Simulation summary

## thorium(IV) nitride (Th3N4) (R-3m, #166)
RPBE results
lattice constant a: 3.893 Å
lattice constant c: 27.773 Å
experimental value: a = 3.87, c = 27.39 Å (hexagonal)

## CsCl-type ScRu
BLYP results
lattice constant a: 3.250 Å
experimental value: a = 3.203 Å (diffraction)

## CdSb (Pbca)
r²SCAN results
lattice constant a: 6.560 Å
lattice constant b: 8.311 Å
lattice constant c: 8.646 Å
experimental value: a = 6.47 Å (300 K, on the paper's own axes)

## ZB indium arsenide
LAK results
calculated least direct gap: 0.20 eV
experimental value: band gap = 0.36 eV (zinc blende)

## B20 rhenium monosilicide
PBE+D3 results
lattice constant a: 4.755 Å
experimental value: a = 4.774 Å (FeSi type)

## Rb2ZrF6 (P-3m1)
r2SCAN+D3 results
highest phonon at Γ with LO-TO splitting: 587 cm⁻¹

## BaGa2Ge2O8 (P21/c)
DFT-LDA results
lattice constant a: 8.650 Å
lattice constant b: 9.822 Å
lattice constant c: 9.260 Å
cell angle β: 90.39 degrees

## Ba2ZnV2O8 (P21/c, #14)
rev-vdW-DF2 results
formation energy: -2.8 eV per atom

## L12 Zr3Al
SCAN results
lattice constant a: 4.376 Å
experimental value: a = 4.37 Å (L1_2)

## rock-salt ThN (Fm-3m)
HSEsol results
lattice constant a: 5.116 Å
experimental value: a = 5.159 Å (NaCl type, 298 K, melted, up to 1.2% oxygen impurity, Debye-Scherrer X-ray diffraction)

## potassium fluoride (KF) (Fm-3m, #225)
BEEF-vdW results
lattice constant a: 5.493 Å
experimental value: a = 5.344 Å (NaCl structure, 298 K)

## cobalt monoboride (CoB) (Pnma, #62)
vdW-DF3-opt2 results
magnetic moment: 0.0 μB per atom